DFT results

Formula; Symmetry; System; measured; Method; Remark; Result
CdInPSe; R3m; -; -; r2SCAN+rVV10; -; "shear modulus of elasticity 24 GPa; modulus of elasticity in tension 63 GPa"
CsCu3O2; P-3m1; -; volume = 21.65 Å³/atom (diffraction); r²SCAN; -; mean atomic volume 21.0 Å³ per atom
Hf2NbC3; P-3m1; -; -; r²SCAN; -; magnetic moment per atom 0.00 μB per atom
CrThN2; Pmmn; -; -; r²SCAN; -; "shear modulus of elasticity 117 GPa; modulus of elasticity in tension 291 GPa"
1T-molybdenum disulfide; -; (10-10) surface plane; -; r2SCAN+rVV10; perhaps lowered by a distortion; surface formation energy 0.30 J m-2
Mg2Cd2TeSe3; C2; -; -; r2SCAN+rVV10; -; "shear modulus of elasticity 15 GPa; modulus of elasticity in tension 41 GPa"
CdZn4Se4S; Imm2; -; -; G0W0@r2SCAN (with r2SCAN's spin-orbit coupling added); -; "calculated min. direct gap (G0W0, incl. SOC) 2.47 eV; calculated offset of the smallest direct gap above the band gap in G0W0 with SOC 0.00 eV"
Fe13Ti7O30; P1; -; -; r2SCAN+U with the gap of HSE06, with independent particles; -; "imaginary refractive index k of the film at 248 nm 1.01; n (film, λ = 248 nm) 2.50"
Sb2TeSe2; C2/m; -; -; HSE; -; calculated VBM–CBM gap 0.68 eV
Th3Ru2Al4; P-6; -; -; Ziman's formula (on r2SCAN's electron-phonon coupling, with PBEsol's spin-orbit correction); -; phonon-limited temperature coefficient of resistivity α (300 K) 0.356 % per K
ScW2Al4; I4/mmm; -; -; GGA-PBEsol; -; mean atomic volume 16.3 Å³ per atom
AgMg2InS4; Cm; -; -; G0W0@r2SCAN; -; "onset energy of fast electron-initiated impact ionization (G0W0) 8.17 eV; calculated G0W0 band gap used for the impact ionization rates 2.03 eV; hot-electron lifetime 15 eV above the conduction band edge (G0W0) 0.70 fs"
Nb2V2C3; C2/m; -; -; r²SCAN; -; magnetic moment per atom 0.00 μB per atom
Ti8ON3; P2/m; (101) surface; -; r²SCAN; -; surface formation energy 2.43 J m-2
LiZn2InTe4; I-42m; -; -; r2SCAN+rVV10; -; "crystal density 5.26 g cm⁻³; energy relative to competing phases 9 meV atom⁻¹; cohesive energy (E_coh) 2.84 eV atom⁻¹"
Sr2Pd4P3; I-4m2; -; -; r²SCAN; -; mean atomic volume 19.0 Å³ per atom
Ca2ZnGe3; P6/mmm; (20-21) surface plane; -; r²SCAN; -; surface formation energy 0.58 J m-2
Na2EuGeS4; I-42m; -; -; r²SCAN; -; "crystal density 3.49 g cm⁻³; energy relative to competing phases 70 meV atom⁻¹; cohesive energy (E_coh) 3.82 eV atom⁻¹"
Mg3CdS4; Pmn21; -; -; r²SCAN; -; "crystal density 2.79 g cm⁻³; energy relative to competing phases 17 meV atom⁻¹; cohesive energy (E_coh) 3.70 eV atom⁻¹"
RbPd5Sb3; Cmcm; -; -; r²SCAN; -; E_f -0.50 eV atom⁻¹
ZnTi6N4; P63/mmc; -; -; r²SCAN; -; mean atomic volume 11.6 Å³ per atom
Rb2Ba(CO3)2; R-3m; -; -; r2SCAN+rVV10; -; mean atomic volume 16.8 Å³ per atom
BaIn2Al2; I4/mmm; (1 0 1) surface plane; -; r²SCAN; -; surface formation energy 0.75 J m-2
Ni2V4O9; Cc; -; -; r2SCAN+U with the gap of HSE06, with independent particles; -; "imaginary refractive index k of the film at 248 nm 0.88; n (film, λ = 248 nm) 2.51"
chalcopyrite Ga2AsP; I-42d; -; GaP0.5As0.5 (alloy, F-43m): smallest direct gap = 2.04 eV (polycrystal, 1e+17 carriers per cm³, 300 K, electroreflectance); HSE; -; calculated lowest direct bandgap 2.05 eV
Sc4TiN5; I4/mmm; -; -; r2SCAN+rVV10; -; reflectance contrast between polarisations at 633 nm 2 points
Pa2Os6B; Fm-3m; (111) surface; -; r²SCAN; -; surface formation energy 2.62 J m-2
violet tungsten oxide; P2/m; -; formation enthalpy = -13800 kJ/mol (monoclinic); r2SCAN+U; -; E_f -2.17 eV atom⁻¹
Pd2Te3; R-3m; (0001) surface plane; -; r2SCAN+rVV10; -; work function Φ 4.87 eV
PbBi2O6; P42/mnm; (2 1 0) surface plane; -; r²SCAN; -; surface formation energy 0.67 J m-2
copper(I) sulfate; Fddd; -; -; r2SCAN+rVV10; -; bulk modulus K 72 GPa
monocalcium aluminate; Cmcm; -; -; r²SCAN; -; "shear modulus of elasticity 122 GPa; modulus of elasticity in tension 304 GPa"